First-principles data

According to r2SCAN, KAuSe2 (space group P2/m) has an average volume per atom of 29.9 A^3/atom. As measured, KAuSe2 (P4/mbm) has a volume of 27.16 Å³/atom (diffraction).